Computed values

## orthorhombic Cd5SeTe4 [Imm2, orthorhombic], (010) face, 11.3 Å film
PBEsol+D3 results
computed band gap: 1.3 eV
lab value: bulk Cd5SeTe4 (alloy, F-43m): band gap = 1.43 eV (photoluminescence)

## orthorhombic Pd8AuSn2 [Immm, orthorhombic], (010) face, 10.8 Å film
DFT-r2SCAN results
computed band gap: 0.0 eV

## orthorhombic LaZn2GaGe [Imm2, orthorhombic], (010) face, 8.6 Å film
DFT-HSE06 results
computed band gap: 0.0 eV

## hexagonal ZnMoN2 [P6_3/mmc, hexagonal], (11-20) face, 5.8 Å film
HISS results
computed band gap: 1.1 eV

## tetragonal TaW4Mo5 [P4/mmm, tetragonal], (101) face, 9.3 Å film
DFT-HSE06 results
computed band gap: 0.0 eV

## trigonal La3BiSe2 [P-3m1, trigonal], (10-10) face, 3.8 Å film
SCAN+rVV10 results
computed band gap: 0.0 eV

## monoclinic Mg3Pt7 [C2/m, monoclinic], (100) face, 20.8 Å film
TASK results
computed band gap: 0.0 eV

## Sc6Rh5Ge [Immm]
DFT-HSE06 results
computed band gap: 0.0 eV

## IrAu2Zn5 [I4/mmm], (100) surface, 4.0 Å film
SOGGA results
computed band gap: 0.0 eV

## cubic tantalum dihydride [Fm-3m, cubic], (111) face, 5.2 Å film
r2SCAN+SOC results
computed band gap: 0.0 eV

## monoclinic SnHfSe3 [P2_1/m, monoclinic], 2D sheet, 2 layers
rVV10 results
computed band gap: 0.2 eV

## orthorhombic CsRu2AsP [Cmcm, orthorhombic]
LAK results
computed band gap: 0.0 eV

## lacunar spinel V4GeSe8 [F-43m, cubic]
DFT-PBEsol results
computed band gap: 0.0 eV

## V5RhPt4 [P4/mmm]
DFT-HSE06 results
computed band gap: 0.0 eV

## tetragonal Rh5Cu [P4/mmm, tetragonal]
DFT-r2SCAN results
computed band gap: 0.0 eV

## triclinic Zr2SO3I4 [P1, triclinic]
PBE0 results
computed band gap: 3.8 eV